Simulation summary

[DFT-HSE06] CuAgCr₂Ti₂S₈ [#44], uniaxial [100] strain of +1%: net magnetic moment = 0.43 μB/atom
[DFT-PBE] CaIrO₃ [#63] (remark: doubtful): net magnetic moment = 0.10 μB/atom; vs lab value: saturation moment per atom = 0.008 μB (polycrystal, 5 K, SQUID magnetometry)
[DFT-r2SCAN] MoReTe₄ [#187]: net magnetic moment = 0.16 μB/atom
[vdW-DF2] tolbachite (CuCl₂): net magnetic moment = 0.00 μB/atom